First-principles data

compound  symmetry  case  lab value  theory  remark  result
CaLaLiS3  C2/m, #12  at the lattice parameters of CaYLiS3  -  DFT (PBEsol)  -  lowest optical phonon at the zone centre (negative if imaginary) 59.86 cm⁻¹; mean electronic relative permittivity 6.614; long-wavelength refractive index (mean over directions) 2.572
Ta2WCB2  Amm2  -  -  DFT (PBEsol)  -  formation energy 0.0 eV/atom
GaAl6Sb7  R3m, #160  -  -  DFT (PBEsol)  -  elastic constant C13 28.56 GPa; elastic constant C33 103.3 GPa; elastic constant C44 26.00 GPa; Poisson's ratio (Hill average) 0.268; Vickers hardness (empirical estimate) 4.434 GPa; longitudinal speed of sound in a polycrystal 4.580 km/s
GaAl2As3  C222, #21  -  -  DFT-LDA  -  volume 22 Å³/atom
AgCu3O2  P2, #3  -  -  HSE12  -  calculated band gap 2.1 eV
HfNbMo6  P4/mmm, #123  -  -  rev-vdW-DF2  -  volume 16 Å³/atom
CsCaLaCl6  P312, #149  -  -  vdW-DF3-opt1  doubtful  hole mass (harmonic mean over directions) 2.189 m_e
RbNaTeCl6  P312, #149  -1.2% [1-100] uniaxial strain  -  HSE06 hybrid DFT  -  calculated band gap 3.9 eV
SO2  P21, #4  3 GPa  -  r2SCAN+D3(BJ)  -  calculated smallest direct gap 2.878 eV
ordered Ta0.5Nb1.5Ru  Amm2, #38  -  -  r2SCAN meta-GGA  -  density of states within about 0.4 eV of the Fermi level 0.825 states/eV per atom; highest zone-centre vibration of the computed cell 251.1 cm⁻¹; energy of mixing from Ta2Ru and Nb2Ru in the I4/mmm structure -1.468 meV/atom
HfCuGa2  P4/mmm  on the lattice of TaCuGa2  -  HSE06 hybrid DFT  -  calculated band gap 0.0 eV
Ga2Al3As4Sb  R3m, #160  -  -  EV93  -  calculated band gap 0.6 eV
Cs4Cu4Te3Se  Cm, #8  -  -  r2SCAN meta-GGA  -  lowest optical phonon at the zone centre (negative if imaginary) 14.39 cm⁻¹; mean electronic relative permittivity 4.239; long-wavelength refractive index (mean over directions) 2.059
Te  P3121  -  volume 33.94 Å³/atom (diffraction)  HSE06 hybrid DFT  -  volume 36 Å³/atom
PdNiIn2  Fm-3m, #225  -  -  AM05  -  density of states within about 0.2 eV of the Fermi level 0.402 states/eV per atom; mean Fermi velocity 8.636 10⁵ m/s
Ga2Al2As3Sb  R3m, #160  -  -  PET-OMAD-S (machine-learned potential)  -  formation energy -0.3 eV/atom